DFT results

| compound | space group | case | observed | functional | remark | result |
|---|---|---|---|---|---|---|
| ZrAu2Ga | Fm-3m | in the ZrCu2Ga lattice | - | MS-PBEl | - | electronic density of states near the Fermi level (within about 0.2 eV) 0.263 states/eV per atom |
| La2Pd3NiAl2 | P3m1 | - | - | HSE06 | doubtful: it includes the strain energy of another functional's geometry | formation energy -0.90 eV atom⁻¹ |
| ZnHg3S3Te | Pmn21 | - | - | HSEsol | - | theoretical minimum vertical band gap 0.780 eV; direction-averaged hole mass mh (harmonic mean) 0.209 m0 |
| β-HgS | F-43m | - | HgS (F-43m): optical gap 0.54 eV (film, absorption edge from transmission and reflection) | HSE06 | - | theoretical E_gap 0.21 eV |
| Lu2PdAg | P4/mmm | in the Y2PdAg lattice | - | MS1 | doubtful | mean Fermi speed 5.845 10⁵ m/s |
| Pt3Cu | P4/mmm | - | - | r2SCAN | - | electronic density of states near the Fermi level (within about 0.2 eV) 1.315 states/eV per atom; mean Fermi speed 3.573 10⁵ m/s; direction-averaged ωp 7.200 eV; ωp (basal plane) 7.630 eV; Drude plasma frequency for light polarized along c 6.251 eV; orientationally averaged ρλ figure of merit 5.200 10⁻¹⁶ Ω m² |
| IrRhCdPb | F-43m | - | - | OFR2 | - | formation energy 0.13 eV atom⁻¹ |
| Hf2Mn3Ir | R-3m | -3% biaxial strain in the (11-20) plane | - | HSE06 | not the ground state; doubtful | average volume per atom 16.2 A^3/atom |
| Cd3Zn2Se2Te3 | R3m | +1.5% biaxial (0001) strain at constant perpendicular cell length | - | HSE06 | - | avg. NN distance rNN 2.661 angstrom; shortest Se nearest-neighbour distance 2.481 angstrom; maximum distance from Se to its first-shell neighbors 2.713 angstrom |
| τ-MnAl | P4/mmm | [100] axis strained uniaxially by -1% | - | HISS | doubtful | E_strained − E_unstrained 0.934 meV per atom; σ (uniaxial, tension positive) -1.548 GPa |
| CaCu2SiS4 | I-42m | - | - | PBEsol | - | direction-averaged hole mass mh (harmonic mean) 0.749 m0; G_Hill 16.13 GPa; modulus of elasticity (Hill average) 44.90 GPa; C11 113.6 GPa; C12 79.35 GPa |
| ZrRhAl5 | P4/mmm | - | - | HSE06 | - | lowest Γ-point phonon frequency excluding acoustic modes (imaginary reported as negative) 149.7 cm-1 |